Within HSE06, Pt (Fm-3m) (-3.6% uniaxial strain along [001]) is found to have a theoretical band gap of 0.00 eV. Experiment gives unstrained Pt (Fm-3m) a band gap of 0 eV (a metal, no gap).

WNbNaO6 (P-42_1m, no. 113) (+1% biaxial strain in the (001) plane, other dimensions held) was studied in GW (G₀W₀@HSE06), where its theoretical band gap equals 4.32 eV.

Within HSE06, MgC2 (P4_2/mnm, no. 136) (-0.75% biaxial strain in the (110) plane) is found to have a theoretical band gap of 3.73 eV.

CdCu2SiTe4 (Ama2, no. 40) (+2.25% shear strain between [100] and [010]) was studied in HSE06, where its theoretical band gap equals 1.24 eV.

Sn4CdPbS6 (P2/m, no. 10) (at 6 GPa) was studied in PBEsol, where its theoretical band gap equals 0.00 eV.

Within r²SCAN, CuTa2Ti (P4mm, no. 99) is found to have a theoretical band gap of 0.00 eV.

Si3As4 (P-43m, no. 215) (-4.5% uniaxial strain along [111], other dimensions held) was studied in GW (G₀W₀@PBE), where its theoretical band gap equals 0.53 eV.

C18H8N4Te2 (C2/m) (at 1 GPa) was studied in HISS, where its theoretical band gap equals 0.00 eV.

Within HSE06, ordered MoS0.5Te1.5 (P3m1, no. 156) (+3% biaxial strain in the (0001) plane) is found to have a theoretical band gap of 0.00 eV.

Ga2S2Te (I41md) (-3% biaxial strain in the (110) plane) was studied in HSE06, where its theoretical band gap equals 2.95 eV.

Cd6Be2Se5Te3 (P3m1) was studied in PBEsol (remark: doubtful: the gap is so narrow that the bands may be crossed or inverted), where its theoretical band gap equals 0.06 eV.

Within rev-vdW-DF2, ZnSe (Fm-3m, no. 225) is found to have a theoretical band gap of 0.00 eV. Experimentally, ZnSe (F-43m) has a band gap of 2.8 eV (bulk).

Within mBJ, wolframite-type InVO4 (P2/c) (+2% biaxial strain in the (100) plane, other dimensions held) is found to have a theoretical band gap of 2.33 eV.

Within revM11, PbPdS2Te (C2/m, no. 12) is found to have a theoretical band gap of 4.66 eV.

Within HSE06, Sn2Au5Cu5 (P2, no. 3) (at 2.5 GPa) is found to have a theoretical band gap of 0.00 eV.

Within PBEsol+D3(BJ), NaCl-type KBr (+1.5% uniaxial strain along [111]) is found to have a theoretical band gap of 4.30 eV. When unstrained KBr (rock salt, Fm-3m) is measured, the band gap is 7.4 eV (mostly low-temperature values).

Within HSE06, TaMo2TiTe8 (P-6m2, no. 187) is found to have a theoretical band gap of 0.00 eV.

Within HSE12s, Na4ZnMgSi2Se8 (Amm2, no. 38) (at 1 GPa) is found to have a theoretical band gap of 2.31 eV.

Pt3TaSe8 (C2/m, no. 12) (at 6 GPa) was studied in HSE06+D3(BJ), where its theoretical band gap equals 0.00 eV.

Within BEEF-vdW, MoNbSeTe3 (P-6m2, no. 187) (-0.75% uniaxial strain along [1-100]) is found to have a theoretical band gap of 0.00 eV.

Within DD-RSH-CAM, C4H5AsO4S (P-1, no. 2) is found to have a theoretical band gap of 5.69 eV.

InNiPdSb (P4mm, no. 99) was studied in M06-SX, where its theoretical band gap equals 0.00 eV.

Within PBEsol, BiLiBa (P6_3/mmc, no. 194) (+5.4% shear strain between [0001] and [1-100]) is found to have a theoretical band gap of 0.35 eV.

Hf2Ca2S3O3 (Fmm2, no. 42) was studied in PBE0, where its theoretical band gap equals 3.30 eV.

BaAs2O4 (R-3m, no. 166) was studied in DD-r2SCANH, where its theoretical band gap equals 3.88 eV.

Cu10Ag4PtNi (Pm, no. 6) (+3% uniaxial strain along [001], other dimensions held) was studied in HSE06, where its theoretical band gap equals 0.00 eV.

Within r2SCAN+D3(BJ)-ATM, Cd2Mg2TeSe3 (P1, no. 1) is found to have a theoretical band gap of 1.98 eV.

CaSbAsO6 (P312, no. 149) was studied in evGW0@r2SCAN, where its theoretical band gap equals 6.05 eV.

Al2NiCo (Fm-3m, no. 225) was studied in HSE06, where its theoretical band gap equals 0.00 eV.

Within r2SCAN+rVV10, Mo6W (I4/mmm, no. 139) is found to have a theoretical band gap of 0.00 eV.

Within WC, ordered AlP0.4As0.6 (I-4m2, no. 119) (at 2 GPa) is found to have a theoretical band gap of 1.25 eV.

VMo2WO8 (P2/m, no. 10) was studied in M11-L, where its theoretical band gap equals 0.00 eV.